DFT results

## Sr<sub>2</sub>MgAu<sub>4</sub>Al<sub>3</sub> (space group No. 115)
r2SCAN results
electrical resistivity along the a axis at 300 K: 30 micro-ohm cm
ρ (I ∥ c) at 300 K: 47 micro-ohm cm

## scandium monosilicide (ScSi) (space group No. 62)
r2SCAN results
electrical resistivity along the a axis at 300 K: 43 micro-ohm cm
ρ (I ∥ b) at 300 K: 9.5 micro-ohm cm
ρ (I ∥ c) at 300 K: 32 micro-ohm cm
experiment: ScSi (Cmcm): resistivity 30 μΩ cm (293 K)

## BaSn<sub>3</sub> (space group No. 194)
PBEsol with spin–orbit coupling results
electrical resistivity along the a axis at 300 K: 86 micro-ohm cm
ρ (I ∥ c) at 300 K: 16 micro-ohm cm
experiment: resistivity 200 μΩ cm (single crystal, 300 K, four-probe)

## BiCu<sub>3</sub>Se<sub>4</sub> (space group No. 121)
r2SCAN results
electrical resistivity along the a axis at 300 K: 62 micro-ohm cm
ρ (I ∥ c) at 300 K: 78 micro-ohm cm

## Mg2PtSi (space group P63/mmc)
r2SCAN results
electrical resistivity along the a axis at 300 K: 9.0 micro-ohm cm
ρ (I ∥ c) at 300 K: 74 micro-ohm cm

## Hf2V3Ir (space group R-3m)
r2SCAN results
electrical resistivity along the a axis at 300 K: 20 micro-ohm cm
ρ (I ∥ c) at 300 K: 16 micro-ohm cm

## silver subfluoride (Ag<sub>2</sub>F) (space group No. 164)
r2SCAN results
electrical resistivity along the a axis at 300 K: 11 micro-ohm cm
ρ (I ∥ c) at 300 K: 80 micro-ohm cm
experiment: resistivity 90.9 μΩ cm (in the basal plane, 295 K, conductivity, along metallic layers)

## Zr<sub>2</sub>N (space group No. 141)
r2SCAN results
electrical resistivity along the a axis at 300 K: 47 micro-ohm cm
ρ (I ∥ c) at 300 K: 44 micro-ohm cm

## CaMgAu5 (space group I-4m2)
r2SCAN results
electrical resistivity along the a axis at 300 K: 16 micro-ohm cm
ρ (I ∥ c) at 300 K: 19 micro-ohm cm

## YPd<sub>2</sub>Al (space group No. 194)
r2SCAN results
electrical resistivity along the a axis at 300 K: 14 micro-ohm cm
ρ (I ∥ c) at 300 K: 24 micro-ohm cm

## ZrPtGa (space group No. 190)
PBEsol with spin–orbit coupling results
electrical resistivity along the a axis at 300 K: 450 micro-ohm cm
ρ (I ∥ c) at 300 K: 76 micro-ohm cm

## Hf<sub>4</sub>GaGe (space group No. 97)
r2SCAN results
electrical resistivity along the a axis at 300 K: 44 micro-ohm cm
ρ (I ∥ c) at 300 K: 20 micro-ohm cm

## FeB-type LaCu
r2SCAN results
electrical resistivity along the a axis at 300 K: 62 micro-ohm cm
ρ (I ∥ b) at 300 K: 110 micro-ohm cm
ρ (I ∥ c) at 300 K: 100 micro-ohm cm

## Sc2AsTe (space group P63/mmc)
r2SCAN results
electrical resistivity along the a axis at 300 K: 18 micro-ohm cm
ρ (I ∥ c) at 300 K: 170 micro-ohm cm

## LaAuAl<sub>3</sub> (space group No. 107)
PBEsol with spin–orbit coupling results
electrical resistivity along the a axis at 300 K: 14 micro-ohm cm
ρ (I ∥ c) at 300 K: 17 micro-ohm cm

## Cu<sub>2</sub>PSe<sub>4</sub> (space group No. 121)
r2SCAN results
electrical resistivity along the a axis at 300 K: 110 micro-ohm cm
ρ (I ∥ c) at 300 K: 120 micro-ohm cm

## L11 PtCu
PBEsol with spin–orbit coupling results
electrical resistivity along the a axis at 300 K: 3.5 micro-ohm cm
ρ (I ∥ c) at 300 K: 6.7 micro-ohm cm

## tungsten semicarbide (W<sub>2</sub>C) (space group No. 60)
PBEsol with spin–orbit coupling results
electrical resistivity along the a axis at 300 K: 35 micro-ohm cm
ρ (I ∥ b) at 300 K: 53 micro-ohm cm
ρ (I ∥ c) at 300 K: 37 micro-ohm cm
experiment: resistivity 76 μΩ cm (orthorhombic)

## hcp rhenium
PBEsol with spin–orbit coupling results
electrical resistivity along the a axis at 300 K: 15 micro-ohm cm
ρ (I ∥ c) at 300 K: 13 micro-ohm cm
experiment: resistivity 17.5 μΩ cm (single crystal, in the basal plane, 275 K), resistivity 17.63 μΩ cm (hcp, single crystal, along c, 300 K)

## TaGa<sub>2</sub>Al (space group No. 119)
PBEsol with spin–orbit coupling results
electrical resistivity along the a axis at 300 K: 26 micro-ohm cm
ρ (I ∥ c) at 300 K: 51 micro-ohm cm

## YCo2In (space group Pmma)
PBEsol results
electrical resistivity along the a axis at 300 K: 130 micro-ohm cm
ρ (I ∥ b) at 300 K: 120 micro-ohm cm
ρ (I ∥ c) at 300 K: 260 micro-ohm cm

## Ba<sub>2</sub>Bi (space group No. 139)
r2SCAN results
electrical resistivity along the a axis at 300 K: 86 micro-ohm cm
ρ (I ∥ c) at 300 K: 1100 micro-ohm cm

## MgPdPt<sub>4</sub>Sb (space group No. 123)
PBEsol with spin–orbit coupling results
electrical resistivity along the a axis at 300 K: 14 micro-ohm cm
ρ (I ∥ c) at 300 K: 14 micro-ohm cm

## SrPtIn<sub>6</sub> (space group No. 123)
PBEsol with spin–orbit coupling results
electrical resistivity along the a axis at 300 K: 17 micro-ohm cm
ρ (I ∥ c) at 300 K: 33 micro-ohm cm

## CaCo<sub>2</sub>P<sub>2</sub> (space group No. 139)
PBEsol results
electrical resistivity along the a axis at 300 K: 25 micro-ohm cm
ρ (I ∥ c) at 300 K: 15 micro-ohm cm

## RhPtSb<sub>2</sub> (space group No. 164)
r2SCAN results
electrical resistivity along the a axis at 300 K: 19 micro-ohm cm
ρ (I ∥ c) at 300 K: 27 micro-ohm cm

## TiTaC<sub>2</sub> (space group No. 166)
PBEsol with spin–orbit coupling results
electrical resistivity along the a axis at 300 K: 14 micro-ohm cm
ρ (I ∥ c) at 300 K: 14 micro-ohm cm

## ordered Hf<sub>0.2</sub>Zr<sub>0.8</sub>C (space group No. 139)
r2SCAN results
electrical resistivity along the a axis at 300 K: 19 micro-ohm cm
ρ (I ∥ c) at 300 K: 18 micro-ohm cm

## CaLaCu<sub>4</sub> (space group No. 71)
r2SCAN results
electrical resistivity along the a axis at 300 K: 21 micro-ohm cm
ρ (I ∥ b) at 300 K: 25 micro-ohm cm
ρ (I ∥ c) at 300 K: 40 micro-ohm cm

## hexagonal Mg<sub>2</sub>Ni (space group No. 180)
r2SCAN results
electrical resistivity along the a axis at 300 K: 24 micro-ohm cm
ρ (I ∥ c) at 300 K: 14 micro-ohm cm

## Ti<sub>3</sub>GeN<sub>2</sub> (space group No. 194)
r2SCAN results
electrical resistivity along the a axis at 300 K: 41 micro-ohm cm
ρ (I ∥ c) at 300 K: 48 micro-ohm cm

## plutonium ditelluride (PuTe<sub>2</sub>) (space group No. 129)
PBEsol results
electrical resistivity along the a axis at 300 K: 29 micro-ohm cm
ρ (I ∥ c) at 300 K: 370 micro-ohm cm